First-principles data

(100) tetragonal BaFe<sub>2</sub>S<sub>4</sub> surface [#87], 10.9 Å film
functional: LDA
remark: doubtful
surface energy: 0.4 J/m^2

ZrSnS4 [P2/m], sheet, 1 layer
functional: MACE-MPA-0+D3(BJ) (machine-learned potential)
formation energy: -0.9 eV/atom

ZrSSe [P3m1], sheet, 4 layers
functional: PBE+D3(BJ)
remark: doubtful
electron affinity: 5.2 eV

hexagonal SnMn6YSi3Ge2 [#187]
functional: PBEsol
total magnetic moment per atom: 0.9 μ_B/atom

hexagonal ZrWS<sub>4</sub> [#187]
functional: LDA
remark: doubtful
density of states within about 0.4 eV of the Fermi energy: 0.197 states/eV per atom

Si3Ge5 [P-43m]
functional: LAK
ΔE<sub>mix</sub> vs. Fd-3m Si and Fd-3m Ge: 35.99 meV atom⁻¹

(001) tetragonal PbWS<sub>4</sub> surface [#88], 15.5 Å film
functional: PBEsol0
calculated min. direct gap: 2.181 eV

LiZn3 [P63/mmc], (0001) surface, 6.4 Å film
functional: PBEsol+D3(BJ)
remark: doubtful: it includes the strain energy of another functional's geometry
surface energy: 1.5 J/m^2

indium monoarsenide, (110) thin film, about 9 Å thick, with N for the outermost As
functional: PBE
average nearest-neighbor distance: 2.324 Å
vertical distance between the top and bottom atoms: 5.411 Å
substituent–host nearest-neighbor distance in the film: 2.140 Å

(110) cubic lanthanum monoxide surface [#225], 10.8 Å film
functional: LDA
density of states within about 0.2 eV of the Fermi energy: 0.593 states/eV per atom

trigonal SnSi<sub>2</sub> [#156], Mg at the Si position (site 6 of 8), 1 in 32
functional: PBE+rVV10L
remark: doubtful: it includes the strain energy of another functional's geometry
energy of substitution: 0.9 eV

rhombohedral In<sub>4</sub>Al<sub>3</sub>GaO<sub>12</sub> [#146]
functional: MACE-MPA-0 (machine-learned potential)
formation energy: -2.2 eV/atom

rutile VO2 [P42/mnm], (100) surface, 4.5 Å film
functional: PBEsol
surface energy: 0.8 J/m^2

trigonal SnSi<sub>4</sub>C<sub>5</sub> [#156], P at the C position (site 3 of 5), 1 in 20
functional: mBJ
calculated maximum bandgap in the neighbourhood of the Fermi energy: 0.707 eV
calculated electronic gap between occupied and empty levels: 0.000 eV

(100) monoclinic In<sub>3</sub>Cu<sub>5</sub>O<sub>4</sub> surface [#3], 9.0 Å film
functional: PW91
work function φ: 3.7 eV

orthorhombic Zn<sub>3</sub>SO<sub>2</sub> [#36]
functional: HSE06@PBE
calculated min. direct gap: 2.839 eV

AgSe, (110) film, about 10 Å thick, with S for the outermost Se
functional: PBE
work function φ: 5.9 eV

Sn4Hf3GeN8 [Pm]
functional: PBE
remark: doubtful: it includes the strain energy of another functional's geometry
formation energy: -0.5 eV/atom

TaNbN [P4/nmm]
functional: PET-MAD-S 1.6 (machine-learned potential)
c<sub>44</sub>: 107.6 GPa

monoclinic CsSrI<sub>2</sub>Cl [#6]
functional: PBEsol
remark: doubtful: it includes the strain energy of another functional's geometry
formation energy: -2.0 eV/atom

WN [P63mc]
functional: PBEsol
cell length a: 2.888 Å
length of lattice vector c: 6.417 Å

trigonal Zr<sub>2</sub>SeTe<sub>3</sub> [#156], neutral interstitial Se, 24-atom cell
functional: PBE+D3(BJ)
density of states within about 0.4 eV of the Fermi energy: 0.437 states/eV per atom

rhombohedral PbGeCTe [#160], 2D sheet, 1 layer
functional: rev-vdW-DF2
calculated VBM–CBM gap: 0.0 eV

hexagonal yttrium trichloride [#176]
functional: PBE
remark: doubtful: it relaxed to a cell whose proportions differ from the given one's by over 8%
volume: 26 Å^3/atom
expt.: YCl3 (C2/m): volume 31.05 Å³/atom (diffraction)

CdHgZnS3 [P3m1]
functional: PBE
lowest optical phonon frequency at Γ (imaginary shown as negative): 29.86 cm-1

AlCu2InO4 [P-3m1], (11-20) surface, 6.2 Å film
functional: MACE-MPA-0 (machine-learned potential)
surface energy: 0.6 J/m^2

FeB-type TiSi [Pnma], Al substituting for Si, 1 in 16
functional: RPBE
density of states within about 0.4 eV of the Fermi energy: 0.439 states/eV per atom

HfMoN2 [P-6]
functional: r2SCAN
density of states within about 0.4 eV of the Fermi energy: 0.186 states/eV per atom

Mg2Ge3O8, (100) film, about 10 Å thick (on the ordered crystal's own axes)
functional: PBEsol
cell length a: 4.896 Å
lattice constant b: 5.714 Å
average nearest-neighbor distance: 1.899 Å
vertical distance between the top and bottom atoms: 7.825 Å

hexagonal Hf<sub>3</sub>Nb<sub>2</sub>Al<sub>3</sub> [#193], Mo at the Nb position, 1 in 8
functional: PBE
density of states within about 0.4 eV of the Fermi energy: 0.681 states/eV per atom

(10-10) wurtzite zinc monoselenide surface, 7.0 Å film
functional: LDA
electron affinity: 4.0 eV
expt.: ZnSe (F-43m): electron affinity 4.09 eV (300 K)

(001) monoclinic Fe<sub>4</sub>B<sub>3</sub> surface [#15], 7.5 Å film
functional: PBE
average nearest-neighbor distance: 1.932 Å
slab thickness d between the centres of the outermost atoms: 6.427 Å
smallest interatomic separation: 1.801 Å